Computed values

reduced-density amorphous InGaZnO4 (ρ = 5.24 g cm⁻³), O atom (of a hydroxyl; neighbours In at 2.22 Å (which has 5 O), In at 2.25 Å (6 O), In at 2.30 Å (5 O); H at 0.969 Å; 0.97 Å from the defect) at interstitial H (charge +1; as a hydroxyl; nearest metals In at 2.6 Å, In at 2.7 Å, In at 2.7 Å, Zn at 2.7 Å and Zn at 3.6 Å) by r2SCAN (remark: not checked against measurements; a learned potential made the glass; without the cell's charged background, about 0.2 eV higher per unit of positive charge; with the core hole its sign may differ) → initial-state O 1s binding-energy shift (relative to its element's mean in the defect-free film) 1.15 eV, initial-state O 1s binding-energy shift (relative to the same atom without the defect) 1.90 eV
C2H5* dissociation into CH3* and CH2* on Pt(111) by optB88-vdW//rev-vdW-DF2 (remark: the same calculation in rev-vdW-DF2 missed its lab check) → activation barrier from the adsorbed reactant 1.72 eV
PdF3 in R-3c, rhombohedral by rev-vdW-DF2 (remark: open d shells are described poorly without a U) → volume 13 Å³/atom; vs observed: volume 12.78 Å³/atom (diffraction)
aqueous-phase [In(C4H5O4)(OH)(H2O)4]+, octahedral, singlet, ligand bound by 1 carboxyl O, protonated at carboxyl O; ligand, in any protonation state: succinate by B3LYP-D4/C-PCM with no outer waters → highest harmonic wavenumber 3800 cm-1
4H-SiC in P63mc, hexagonal, As–N complex (As_Si–N_i), 4H polytype, charge +1, spin 1/2, on the quasi-cubic site of Si, about C1 symmetry, nucleus: As with 4 C at 1.84 to 1.92 Å, part of the defect, 1.84 Å from the atom with the most spin by HSE06 (remark: the isotropic part lacks core polarization; in a test radical the isotropic part was over 25% off the all-electron value) → principal ⁷⁵As hyperfine value (smallest in size) -71.6 MHz, principal ⁷⁵As hyperfine value (middle in size) -74.4 MHz, principal ⁷⁵As hyperfine value (largest in size) -90.3 MHz
bare Ru(0001), reaction [S]* + Hf(NMe2)4 → NMe2* + [S]Hf(NMe2)3* (Hf(NMe2)4 = tetrakis(dimethylamido)hafnium) at a full inhibitor layer of benzenethiol (bound by PhSH → C6H5* + S* + ½ H2; 1.9 per nm²), 1.57 nm² cell by rev-vdW-DF2//r²SCAN+rVV10 (remark: not checked against measurements) → reaction energy (from the separated reactants to the adsorbed products) 0.97 eV, reaction energy (from the separated reactants to the separated products) 3.95 eV
polar orthorhombic (Pca21) HfO2 with Ce on 25% of the cation sites, fully relaxed, one Hf24Ce8O64 special quasirandom structure (SQS), single-domain, x_1 along the long axis and x_3 along P, with P referenced to fluorite by HSE06 (remark: not checked against measurements) → elastic constant C44 82 GPa, elastic constant C55 67 GPa, elastic constant C66 101 GPa
ReOBr⁻ + O dissociation channel of isolated ReO2Br⁻ by ωB97M-V//ωB97X-D3(BJ) (remark: not checked against measurements) → dissociation energy at 0 K 7.04 eV
bare cubic TaN(100), distorted, N atom (bonded to 2 C and Si, and to Ta of the surface; one of 2 alike) of intact adsorbed SiMe2(NMe2)2, coverage 0.65 per nm² by r²SCAN ΔSCF on r²SCAN+rVV10 geometries (remark: its lab check passed, but had no case like this; the thin slab distorts; the surface is metastable, as it has a lower form; partly dissociated, with a bond stretched by over 18%; the slab is probably too thin, so it may be 0.4 eV off) → initial-state part of the N 1s shift (relative to the substrate's own line) -0.42 eV
alpha-Al2O3, H interstitial defect (H_i), total spin moment of 0 μB in the +1 charge state and 1 μB in the 0 charge state by DD-r²SCAN (remark: one charge is never the lowest (negative U); from an extrapolated curve; such values missed their lab check) → relaxation energy (charge 0, from the geometry of charge +1) 4.61 eV
free-standing (112) slab of tetragonal (P42/nmc) HfO2 with 8 cation layers, 1 adsorbed HCl per face per 36 Å² surface unit cell, indices based on a 3.6 × 3.6 × 5.2 Å unit cell by LDA on r²SCAN+rVV10 geometries (remark: not checked against measurements) → energy of the crystal that it was cut from relative to the bulk monoclinic (P21/c) phase 114.6 meV per cation
SrPt2Cd4 in P42/mnm, tetragonal, r2SCAN-optimized geometry by r²SCAN + SOC + Boltzmann transport with a constant mean free path (remark: not checked against measurements) → transverse orbital magnetoresistance Δρ/ρ (averaged over three axes, with field times mean free path at 100 T nm) 5.1 %, transverse orbital magnetoresistance Δρ/ρ (averaged over three axes, with field times mean free path at 1000 T nm) 95 %, longitudinal orbital magnetoresistance Δρ/ρ (averaged over three axes, with field times mean free path at 100 T nm) 1.2 %, longitudinal orbital magnetoresistance Δρ/ρ (averaged over three axes, with field times mean free path at 1000 T nm) 18 %
Ga-Zn-O in the amorphous phase (Ga:Zn at. ratio 1:5), Zn atom (bonded to 4 O; 3.71 Å from the defect) at interstitial H (charge +1; as a hydroxyl; nearest metals Ga at 2.3 Å, Zn at 2.6 Å, Ga at 2.7 Å, Zn at 2.9 Å and Zn at 3.1 Å) by LAK on r²SCAN geometries (remark: such values missed their lab check; a learned potential made the glass) → quadrupole coupling C_Q of ⁶⁷Zn 14.7 MHz
the gas-phase reaction BMe2(OiPr) → BMe(OiPr) + Me by r²SCAN-D4//PBE0-D3(BJ) (remark: not checked against measurements) → bond dissociation enthalpy at 298 K 394.3 kJ/mol
methyl-terminated amorphous SiO2 with residual OH (2.8 Si-CH3 and 1.4 OH per nm²), a model of SiOCH, reaction O-H* + Ta(NtBu)(NMe2)3 → O-Ta(NtBu)(NMe2)2* + HNMe2 (Ta(NtBu)(NMe2)3 = (tert-butylimido)tris(dimethylamido)tantalum), 1.45 nm² surface unit cell, gas-phase pressure of 10 Pa by transition-state theory on ωB97M-V//r²SCAN+rVV10 (remark: r2SCAN+rVV10 missed its lab check on sticking probabilities; an upper limit; no saddle was found; one patch of a glass that a learned potential made; the slab may have a lower form) → log10 of the reaction probability per collision (250 °C) 0.0
reaction Al(CH3CH(CH2)CH3)3Cl* + ScCp2* → Sc(CH3CH(CH2)CH3)Cp2* + Al(CH3CH(CH2)CH3)2Cl* on Al/Sc-terminated Al3Sc(111) by harmonic transition-state theory on r²SCAN+rVV10//rev-vdW-DF2 (remark: the same calculation in rev-vdW-DF2 missed its lab check on barriers) → log10 of the forward rate constant in s⁻¹ (200 °C, per site at unit coverages) -4.1, log10 of the forward rate constant in s⁻¹ (300 °C, per site at unit coverages) -1.3, log10 of the forward rate constant in s⁻¹ (400 °C, per site at unit coverages) 0.6